- Na$_{2}$Ge$_{4}$O$_{9}$ (space group Pca2$_{1}$): PBEsol ΔE$_{f}$ -1.75 eV/atom
- Cu$_{2}$Te (space group P4/nmm): HSE06+D3(BJ) (remark: doubtful: it includes the strain energy of another functional's geometry) relative total energy (C2/m phase taken as zero) -17.90 meV atom⁻¹
- NiAuP (space group P4/nmm): r²SCAN density of states N(E) averaged over approximately E$_{F}$ ± 0.2 eV 0.709 states/eV per atom
- H$_{2}$V$_{2}$O$_{5}$ (space group C2/m), biaxially strained by +1.2% in the (001) plane: r²SCAN unit cell dimension a 12.12 Å, cell parameter along the b axis 2.911 Å, unit cell dimension c 4.829 Å, density 3.592 g/cm^3, mean nearest-neighbor separation 1.388 Å, smallest first-neighbour distance of oxygen 1.011 Å [observed: H2V2O5 (C2/m): a = 12.208, b = 2.997, c = 4.84 Å (nanostructure, powder X-ray diffraction, on the paper's own axes)]
- TiO$_{2}$ (space group P6$_{2}$22): PET-OMat-S (machine-learned potential) cell volume per atom 20.2 Å³ per atom [observed: TiO2 (P42/mnm): volume 10.38 Å³/atom (diffraction)]
- Al$_{3}$In$_{3}$P$_{2}$As$_{4}$ (space group P3m1), biaxially strained by +0.75% in the (0001) plane: PBEsol cell volume per atom 24.8 Å³ per atom
- ZnMnBa$_{2}$O$_{2}$SeS (space group P3m1), ferromagnetic: r²SCAN ΔE$_{f}$ -2.05 eV/atom
- DyNaO$_{2}$ (space group R$\bar{3}$m): SevenNet-0 (machine-learned potential) cell volume per atom 14.2 Å³ per atom